Simulation summary

rock-salt YBi (Fm-3m) was studied in PBE+SOC, where its average DOS within approximately ±0.2 eV of the Fermi level equals 0.183 states/eV per atom and its average vF equals 6.882 10⁵ m/s.
SnReS3Se (P3m1) was studied in LAK, where its average DOS within approximately ±0.2 eV of the Fermi level equals 0.343 states/eV per atom.
Within GGA-PBEsol, GeSi2 (Cm) is found to have a ΔEf of 0.01 eV atom⁻¹.
Within PET-OMat-S (machine-learned potential), ordered ZnS0.5Se0.5 (P-4m2) (+1.5% biaxial strain in (110), no Poisson relaxation) is found to have an elastic strain energy of 4.034 meV per atom and a half-trace of the in-plane stress tensor (compression negative) of 1.913 GPa.
SrCaCd2O4 (P4/mmm) was studied in MACE-MPA-0 (machine-learned potential) (remark: without LO-TO splitting), where its top zone-centre optical mode equals 547 cm-1.
wurtzite CuI was studied in WC, where its average volume per atom equals 26.7 A^3/atom. In experiments on it, the volume is 28.51 Å³/atom (diffraction).
Within GGA-PBE, TiW2NbSi4 (Pmm2) (under uniaxial strain of +1.6% in the [100] direction) is found to have an average DOS within approximately ±0.2 eV of the Fermi level of 0.489 states/eV per atom, an elastic strain energy of 1.492 meV per atom and a uniaxial stress (+ tensile, − compressive) of 1.961 GPa.
La3Sc3Tl2C2 (P-4m2) (+3% biaxial strain in (001), no Poisson relaxation) was studied in GGA-PBE, where its calculated bandgap energy equals 0.00 eV.
Within GGA-PBE, PbCaZr2O6 (Cmmm) is found to have a calculated smallest direct gap of 3.045 eV.
A sheet of AsI3 was studied in PW91, where its minimum optical phonon frequency ω_min at the Γ point (imaginary modes negative) equals 35.82 cm-1.
Within rigid-ion Morse (force field), ordered Mg0.5Zn0.5O (Pmmn) is found to have an average volume per atom of 9.3 A^3/atom.
Within LDA, defect chalcopyrite CdGa2Te4 is found to have a calculated smallest direct gap of 1.129 eV.
Within WC, HfZr3Se8 (C2/m) (remark: doubtful: it includes the strain energy of another functional's geometry) is found to have a ΔEf of -1.33 eV atom⁻¹.
Within HSE, In2GaAs3 (I-4m2) (-2.4% isotropic strain within the (001) plane) is found to have a calculated bandgap energy of 0.41 eV.
Within r²SCAN, In2Al2PAs3 (R3m) is found to have an average volume per atom of 20.0 A^3/atom.
rutile SnO2 (P42/mnm) (-1.5% isotropic strain within the (001) plane) was studied in GGA-PBE (remark: doubtful), where its minimum optical phonon frequency ω_min at the Γ point (imaginary modes negative) equals 89.01 cm-1.
Hf2NbO6 (P-3m1) (+3% biaxial strain in the (0001) plane) was studied in r²SCAN, where its lattice parameter a equals 3.643 Å, its unit-cell edge length c equals 8.414 Å, its crystallographic density Dx equals 9.376 g/cm³, its mean NN distance equals 2.137 Å, its minimum distance from O to its nearest neighbors equals 2.124 Å and its longest O–neighbour distance in the first coordination sphere equals 2.574 Å.
Within LDA, Cd3CSe (Pmmm) (with the lattice vectors of Cd3CTe) is found to have an average DOS within approximately ±0.2 eV of the Fermi level of 0.233 states/eV per atom.
Hf2VTiN4 (Cmmm) was studied in PET-OMat-S (machine-learned potential), where its average volume per atom equals 10.7 A^3/atom.
A nanosheet of SnCdO2 was studied in PW91 (remark: doubtful), where its IP equals 3.77 eV.
ScAuGe (P63mc) (under 10 GPa pressure) was studied in GGA-PBE (remark: doubtful), where its average DOS within approximately ±0.2 eV of the Fermi level equals 0.192 states/eV per atom.
TmHg (Pm-3m) was studied in LDA, where its ΔEf equals -0.69 eV atom⁻¹.
Within GGA-PBE, CsCl-type NiSi is found to have a crystallographic density Dx of 6.305 g/cm³, a mean NN distance of 2.458 Å, a lattice parameter a of 2.838 Å and a Ni-site bond length averaged over the 8 nearest neighbours of 2.458 Å. As measured, NiSi (orthorhombic, Pnma) has a density of 5.92 g/cm³ (theoretical density).
trigonal Se (P3121) was studied in HSE06@PBE, where its calculated smallest direct gap equals 1.710 eV. When it is measured, the smallest direct gap is 1.95 eV (at an unstated temperature).
RuRh (R-3m) was studied in SCAN, where its average DOS within approximately ±0.2 eV of the Fermi level equals 0.921 states/eV per atom and its average vF equals 6.576 10⁵ m/s.
AgCuO (Cmme) (under uniaxial strain of +2.4% in the [001] direction) was studied in GGA-PBE (remark: without LO-TO splitting), where its top zone-centre optical mode equals 650 cm-1.
rock-salt YSb (Fm-3m) was studied in CHGNet 0.3.0 (machine-learned potential), where its polycrystalline P-wave velocity equals 3.402 km/s, its polycrystalline transverse sound velocity equals 1.370 km/s and its Debye temperature from elastic constants equals 148.6 K.
WO3 (P-421m) was studied in r²SCAN, where its ΔEf equals -2.31 eV atom⁻¹. Experiment gives WO3 (P21/c) a formation enthalpy of -842.9 kJ/mol.
Within GGA-PBEsol, ordered Sn0.25Si0.75 (P-3m1) (-1.5% biaxial strain in (10-10), no Poisson relaxation) is found to have a minimum optical phonon frequency ω_min at the Γ point (imaginary modes negative) of 44.71 cm-1.
Within r²SCAN, InAl2As2Sb (Imm2) (-3% uniaxial strain along [001]) is found to have an average volume per atom of 26.4 A^3/atom.
Within PBE+U, SrV2Si2O8 (P-3) is found to have an average volume per atom of 15.3 A^3/atom.
Within PBE+D3(BJ), TaW2ZrS8 (Pmm2) is found to have a calculated bandgap energy of 0.00 eV.